Computed values

AgCdBeAlS₄ (Pc, monoclinic), Pd_Ag by r2SCAN+rVV10, against HSE06's band edges → defect's deepest level, from the nearer band edge 1.49 eV, defect's donor level, below the conduction-band bottom 2.60 eV, defect's acceptor level, above the valence-band top 1.90 eV, defect's classical barrier to capture 1.46 eV, peak energy of the acceptor's emission 1.51 eV
Mg₃In₄ (112̄0) (R3̄, rhombohedral) by r2SCAN+rVV10 → surface energy 0.6 J/m²
Li₂NiZnSb₂ (F4̄3m, cubic) by r2SCAN meta-GGA → volume 18 Å³ per atom
FeB₇As₈O₃₂ (I4̄, tetragonal) by r2SCAN+U → shear modulus 38 GPa, Young's modulus 92 GPa
Pt₆B (021) (C2/c, monoclinic) by r2SCAN meta-GGA → surface energy 1.7 J/m²
CsNdTe₂ (R3̄m, rhombohedral) by vdW-DF-cx → volume 40 Å³ per atom; vs expt.: volume = 40.78 Å³/atom (diffraction)
Fe₄AlSi₃ (P4/mmm, tetragonal), neutral V_Fe by r2SCAN meta-GGA → change of the net moment by a vacancy 0.00 μB
Ti2ZnO (P63/mmc) by r2SCAN meta-GGA → density 5.72 g/cm³, cohesive energy 4.84 eV/atom, states at Fermi level 0.386 per eV per atom
Ca₂AcPBr₄ (P3m1, trigonal) by r2SCAN meta-GGA → density 4.01 g/cm³, energy above competing phases 44 meV/atom, cohesive energy 4.18 eV/atom
alpha-zirconium monosilicide (Pnma, orthorhombic) by r2SCAN, at 300 K with vibrations → volume at 300 K with vibrations by r2SCAN 17.82 Å³ per atom; vs expt.: volume = 17.41 Å³/atom (diffraction)
Ca₃PoO₆ (R3̄, rhombohedral) by HSE06 hybrid DFT → calculated least direct gap 3.56 eV, calculated band gap with spin-orbit coupling 3.27 eV
Rb₂BaSiO₄ (P2₁3, cubic) by HSE06 hybrid DFT → calculated least direct gap 5.57 eV
LiCuGa2O4 (Pc) by HSE06 hybrid DFT → magnetic moment 0.0 μB per atom
BaSr2In6O12 (P-6) by r2SCAN meta-GGA → formation energy -2.2 eV per atom
ZrNi₃P₃ (001) (I4/mmm, tetragonal) by r2SCAN meta-GGA (remark: on (001), nearest to P) → barrier to splitting gaseous H2S in r2SCAN 0.07 eV, barrier to splitting adsorbed H2S in r2SCAN 0.22 eV, transition-state energy for splitting H2S in r2SCAN 0.07 eV
Bi₂Ge₂S₅ (0001) (P3̄m1, trigonal) by r2SCAN+rVV10 (remark: the crystal distorts in a learned potential) → semilocal electron affinity 5.03 eV, semilocal ionisation energy 5.74 eV